First-principles data

Task: estimate the PET-OMAD-S (machine-learned potential) result for rhombohedral Al<sub>2</sub>Ga<sub>3</sub>N<sub>2</sub>As<sub>3</sub> in R3m, no. 160.
Answer: volume 17.6 Å³/atom

Task: estimate the PET-MAD-S 1.6 (machine-learned potential) result for hexagonal SnAuCu<sub>6</sub> in P-6m2, no. 187.
Answer: volume 13.6 Å³/atom

Task: estimate the r2SCAN result for monoclinic GaIn<sub>5</sub>P<sub>6</sub> in Pm, no. 6.
Answer: volume 24.8 Å³/atom

Task: estimate the PBEsol result for cubic NbTaK<sub>2</sub>O<sub>6</sub> in Fm-3m, no. 225.
Answer: volume 12.7 Å³/atom

Q: What does r2SCAN give for tetragonal Ga<sub>5</sub>CuCo<sub>4</sub> in P4/mmm, no. 123?
A: The volume is 11.9 Å³/atom.

Task: estimate the r2SCAN result for Y3CuO in Cmcm.
Answer: volume 20.4 Å³/atom

Q: What does PET-MAD-S 1.6 (machine-learned potential) give for Ca2MgPAs in Cmc21?
A: The volume is 24.4 Å³/atom.

Q: What does r2SCAN give for Zn4SSePo2 in I-42m?
A: The volume is 26.0 Å³/atom.

Task: estimate the PBEsol result for monoclinic BiYO<sub>4</sub> in C2/c, no. 15.
Answer: volume 13.0 Å³/atom

Task: estimate the PET-OMat-S (machine-learned potential) result for YbVO3 in Pnma.
Answer: volume 11.3 Å³/atom
As measured, YbVO3 (Pnma) has a volume of 10.99 Å³/atom (diffraction).

Q: What does r2SCAN give for rhombohedral AmRbO<sub>2</sub>F<sub>2</sub> in R-3m, no. 166?
A: The volume is 17.4 Å³/atom.

Q: What does PBEsol give for cubic BiPdCa in F-43m, no. 216?
A: The volume is 25.0 Å³/atom.